DFT results

PBEsol predicts that Mn2OS (R-3m) (spins ferromagnetic) has an average volume per atom of 12.2 Å3/atom.

SevenNet-0 (machine-learned potential) predicts that VNbCe2O8 (I-4) (remark: without LO-TO splitting) has a maximum zone-center phonon frequency (no LO-TO splitting) of 736 cm⁻¹.

PET-MAD-S 1.6 (machine-learned potential) gives ordered Cd0.5Zn0.5S (P-4m2) an average volume per atom of 22.3 Å3/atom.

PBEsol predicts that SnRbCsI6 (F-43m) (biaxial ε∥ = +0.75%, (111) plane) has an a-axis length of 11.54 Å, a crystal density of 4.742 g/cm^3, an average nearest-neighbour interatomic distance of 3.135 Å, a shortest Sn nearest-neighbour distance of 2.870 Å, a maximum first-shell Sn–neighbour separation r_max of 2.870 Å and an out-of-plane strain normal to (111) of -0.442 %.

r2SCAN predicts that InKAg2F6 (Fm-3m) has an effective mass of electrons of 0.55 m0.

rVV10 gives InNiCo2 (I4/mmm) ((001)-plane biaxial strain: +2.4%, cell clamped out of plane) a net magnetization of 0.81 μ_B/atom.

MACE-MPA-0 (machine-learned potential) predicts that TiZrHf2O8 (P-42m) has an enthalpy of formation of -3.51 eV per atom.

As measured, unstrained Si3N4 (Fd-3m) has a band gap of 5.05 eV. PW91 predicts that β-Si3N4 (P63/m) (+2% biaxial strain in the (10-10) plane, other dimensions held) has a theoretical minimum direct band gap of 4.097 eV.

AM05 predicts that MoZrCS (P-6m2) (biaxial ε∥ = +0.5%, (0001) plane) has a N(E) within ~0.4 eV of EF of 0.520 states/eV per atom.

SevenNet-l3i5 (machine-learned potential) predicts that CoNiO2 (R-3m) (-1.2% biaxial strain in the (11-20) plane) (remark: doubtful: it relaxed to a cell whose proportions differ from the given one's by over 8%) has an average volume per atom of 9.7 Å3/atom.

Measurements on unstrained BN (phase not stated) find a band gap of 6.0 eV (indirect). PBE0+D4 gives w-BN (P63mc) (+3% uniaxial strain along [0001]) a theoretical band gap Eg of 7.27 eV.

PET-OMat-S (machine-learned potential) predicts that titanium orthosilicate (Cmmm) (biaxial ε∥ = +1.6%, (010) plane) has a lowest optical-branch frequency at the BZ center (negative for an imaginary mode) of -108.3 cm⁻¹.

When PtTe2 (layered 1T, P-3m1) is measured, the band gap is 0.5 eV (monolayer, scanning tunneling spectroscopy). PBE+D3(BJ) predicts that moncheite (platinum ditelluride) (biaxial ε∥ = +1%, (10-10) plane) has a theoretical band gap Eg of 0.00 eV.

HSE06@PBE gives H2Sb2HfO6 (P-3m1) (P = 6 GPa) a theoretical minimum direct band gap of 4.607 eV.

WC predicts that NiCo3Fe4 (P4/mmm) (+1.5% [110] uniaxial strain, lateral dimensions fixed) has a N(E) within ~0.2 eV of EF of 1.057 states/eV per atom, a spin polarization near the Fermi level of -71.40 % and a largest single-site spin moment (m_max) of 2.802 μB.

r2SCAN gives In2Sr (P6/mmm) a crystal density of 5.654 g/cm^3, an average nearest-neighbour interatomic distance of 3.108 Å, an a-axis length of 4.953 Å, a unit-cell edge length c of 4.386 Å and an average In-site bond length (3 nearest neighbors) of 2.860 Å.

MACE-MPA-0 (machine-learned potential) predicts that HfAl2BaO6 (P4/mmm) has a lowest optical-branch frequency at the BZ center (negative for an imaginary mode) of -181.2 cm⁻¹.

rev-vdW-DF2 gives B2NP (Pmm2) an effective mass of electrons of 0.65 m0.

When SnO (P4/nmm) is measured, the band gap is 0.7 eV. HSE06 predicts that tin monoxide (Pmn21) has a theoretical band gap Eg of 2.07 eV.

MACE-MPA-0 (machine-learned potential) predicts that HfNbN2 (P3m1) (remark: doubtful: it relaxed to a cell whose proportions differ from the given one's by over 8%) has a G_VRH of 38.63 GPa, a modulus of elasticity (Hill average) of 109.0 GPa, an elastic stiffness coefficient c11 of 269.9 GPa, an elastic stiffness coefficient c12 of 178.0 GPa, an elastic stiffness coefficient c13 of 184.2 GPa and an elastic stiffness coefficient c33 of 213.5 GPa.

Measurements on Cu (Fm-3m) find a shear modulus of 48.3 GPa (293 K, 99.9% purity), a Young's modulus of 125 GPa (annealed), a C11 of 168 GPa (fcc, single crystal), a C12 of 122.5 GPa (fcc, single crystal, 298 K) and a C44 of 75 GPa (cubic, single crystal, 298 K). EAM (force field) gives copper (Fm-3m) a G_VRH of 47.95 GPa, a modulus of elasticity (Hill average) of 128.9 GPa, an elastic stiffness coefficient c11 of 170.0 GPa, an elastic stiffness coefficient c12 of 121.8 GPa and an elastic stiffness coefficient c44 of 75.80 GPa.

In the lab, GaTi3 (P63/mmc) shows a volume of 16.54 Å³/atom (diffraction). PBEsol predicts that α2-GaTi3 has an average volume per atom of 15.7 Å3/atom.

PBE gives Mg2SrN2 (P-3m1) (biaxial ε∥ = -3.6%, (0001) plane) an average volume per atom of 13.9 Å3/atom.

PBEsol gives Zn2MgSe3 (Imm2) a directionally averaged hole effective mass (harmonic mean) of 0.302 m0.

PBEsol predicts that PbCa2BaSe (P4/mmm) has a N(E) within ~0.2 eV of EF of 0.232 states/eV per atom.

WC predicts that Sn2V (P6222) has a N(E) within ~0.2 eV of EF of 0.636 states/eV per atom, a spin polarization near the Fermi level of 26.29 % and a largest single-site spin moment (m_max) of 0.730 μB.

PBEsol predicts that LiBO2 (I-42d) (-1% uniaxial strain along [001]) has a low-frequency dielectric constant of 7.8.

In the lab, CsBr (CsCl structure, Pm-3m) shows a Debye temperature of 149.5 K (from elastic constants, near 0 K). In the lab, CsBr (CsCl type, Pm-3m) shows a transverse speed of sound of 1.413 km/s (single crystal, 286 K, Hill average of single-crystal constants, ultrasonic pulse). PBE predicts that rock-salt cesium bromide has a polycrystalline shear wave velocity of 1.210 km s⁻¹ and a Debye temperature ΘD from the average sound velocity of 108.8 K.

GFN1-xTB (tight binding) gives Ni3PdSi4 (Pm) (+1.2% uniaxial strain along [010]) (remark: doubtful: it relaxed to a cell whose proportions differ from the given one's by over 8%) an average volume per atom of 14.4 Å3/atom.

HSE03 gives CaC2-type barium peroxide a theoretical band gap Eg of 3.61 eV.

PBEsol predicts that GeSi3 (R3m) (+1.2% uniaxial strain along [0001]) has an average volume per atom of 20.8 Å3/atom.

MS2 predicts that TiMoGeSi3 (Amm2) (remark: doubtful: it includes the strain energy of another functional's geometry) has an enthalpy of formation of -0.29 eV per atom.